{"formula": "Na4VO4(OH)", "sg": "No. 62", "xc": "DFT-HSE06", "calculated smallest direct band-gap energy E_g,dir [eV]": 5.71, "calculated fundamental gap including spin–orbit effects [eV]": 5.69}
{"formula": "C10H8Br2Cl2CuN2", "sg": "No. 14", "xc": "r2SCAN+rVV10", "calculated smallest direct band-gap energy E_g,dir [eV]": 2.14}
{"formula": "Al2Si2O5(OH)4", "sg": "Cc", "xc": "DFT-HSE06", "calculated smallest direct band-gap energy E_g,dir [eV]": 7.23, "calculated fundamental gap including spin–orbit effects [eV]": 7.14}
{"formula": "TbMoB4", "sg": "No. 55", "xc": "GW (G0W0@HSE06)", "remark": "4f levels left out", "calculated smallest direct band-gap energy E_g,dir [eV]": 0.55, "quasiparticle weight at the valence band maximum": 0.77, "renormalisation factor Z at the conduction-band minimum": 0.79}
{"formula": "TlMoHCl6", "sg": "P1", "xc": "DFT-HSE06", "calculated smallest direct band-gap energy E_g,dir [eV]": 1.78}
{"formula": "ZnTiSb2O6", "sg": "No. 6", "xc": "DFT-HSE06", "calculated smallest direct band-gap energy E_g,dir [eV]": 4.15, "calculated fundamental gap including spin–orbit effects [eV]": 3.90, "calculated min. direct gap (incl. SOC) [eV]": 4.09}
{"formula": "chalcopyrite AgAlSe2", "sg": "No. 122", "xc": "GW (G0W0@r2SCAN)", "calculated smallest direct band-gap energy E_g,dir [eV]": 2.60, "quasiparticle weight at the valence band maximum": 0.77, "renormalisation factor Z at the conduction-band minimum": 0.81, "calculated fundamental gap including spin–orbit effects [eV]": 2.56, "calculated min. direct gap (incl. SOC) [eV]": 2.56, "experiment": "band gap = 2.55 eV (chalcopyrite), band gap = 2.7 eV (powder, diffuse reflectance)"}
{"formula": "C3H9Cl4SSb", "sg": "No. 15", "xc": "DFT-HSE06", "calculated smallest direct band-gap energy E_g,dir [eV]": 3.79, "calculated fundamental gap including spin–orbit effects [eV]": 3.64, "calculated min. direct gap (incl. SOC) [eV]": 3.64}
{"formula": "CuZn2InSe4", "sg": "No. 121", "xc": "DFT-HSE06", "calculated smallest direct band-gap energy E_g,dir [eV]": 1.44, "calculated fundamental gap including spin–orbit effects [eV]": 1.38}
{"formula": "LuNiF6", "sg": "No. 12", "xc": "r2SCAN+U", "calculated smallest direct band-gap energy E_g,dir [eV]": 0.94}
{"formula": "B2S2O9", "sg": "No. 5", "xc": "DFT-HSE06", "calculated smallest direct band-gap energy E_g,dir [eV]": 9.36, "calculated fundamental gap including spin–orbit effects [eV]": 9.10}
{"formula": "MnF3", "sg": "No. 136", "xc": "DFT-HSE06", "calculated smallest direct band-gap energy E_g,dir [eV]": 3.25}